Computed values

DFT-LDA run on ZrSeTe (#156), nanosheet, 4-layer finished: energy of cleavage = 0.30 J m-2
r2SCAN meta-GGA run on silver indium ditelluride (AgInTe2) (#166) finished: unit cell dimension a = 4.255 angstrom, lattice constant c = 20.83 angstrom
DFT (PBEsol) run on (1 0 0)-oriented CeCu2Ge2 surface (#139), 6.2 Å thick film finished: density of states within about 0.2 eV of the Fermi energy = 1.941 states/eV per atom, spin polarisation of the electronic states near the Fermi level = 67.37 %, highest spin moment of any atom = 0.860 Bohr magnetons
r2SCAN meta-GGA run on (11-20)-oriented ordered Mg0.5Zn0.5Te surface (#156), 4.4 Å thick film finished: γ_surf = 0.27 J m-2
DFT (PBEsol) run on Si4Ge3C (#6) finished: atomic volume = 18.3 Å3/atom
MACE-MPA-0 (machine-learned potential) run on α-Si3N4 (P31c), O substituting for N (site 1 of 4), 1 in 16 finished: substitution energy E_sub = -1.56 eV
r2SCAN meta-GGA run on (1 1 0)-oriented zinc blende Si0.5Ge0.5 surface, 9.8-Å-thick slab passivated with hydrogen finished: electron affinity χ = 3.33 eV
MACE-MPA-0 (machine-learned potential) run on lutetium scandium oxide (LuScO3) (#156), Ti-for-Sc substitution (Ti_{Sc}), sublattice concentration 1/6 finished: substitution energy E_sub = 1.60 eV
SCAN run on ordered SnS1.5Se0.5 (#6) finished: calculated bandgap energy = 1.21 eV
r2SCAN meta-GGA run on gamma-H2CdO2, In-for-Cd substitution (In_{Cd}), sublattice concentration 1/6 finished: calculated largest spacing between adjacent energy levels near the Fermi level = 2.085 eV, calculated HOMO-LUMO gap = 0.000 eV [experimental value: H2CdO2 (P-3m1): band gap = 4.45 eV (nanostructure, 40 nm, optical absorption)]
r2SCAN meta-GGA run on (1 0 0)-oriented CsBaI3 surface (#62), 9.1 Å thick film finished: electron affinity χ = 2.09 eV
DFT (PBEsol) run on (0 1 0)-oriented WRuO4 surface (#65), 10.3 Å thick film finished: density of states within about 0.2 eV of the Fermi energy = 0.445 states/eV per atom
DFT (PBE) run on (11-20)-oriented ordered Ga0.5Al0.5Sb0.25As0.75 surface (#160), 6.2 Å thick film finished: IP = 5.06 eV
DFT (PBE) run on MoWO6 (P4mm) finished: unit cell dimension a = 5.314 angstrom, lattice constant c = 4.106 angstrom
r2SCAN meta-GGA run on ordered Ta0.6Nb0.4C (#166), neutral Ta vacancy (V_{Ta}) (site 1 of 2), 40-atom cell, μ_i = μ_i(pure element) finished: energy of formation = 4.19 eV
DFT-LDA run on Li4PbSe2I2 (P4/mmm), Te substituting for I (8-fold site), 1 in 8 (remark: doubtful) finished: total spin magnetic moment of the cell = 0.212 Bohr magnetons, highest spin moment of any atom = 0.013 Bohr magnetons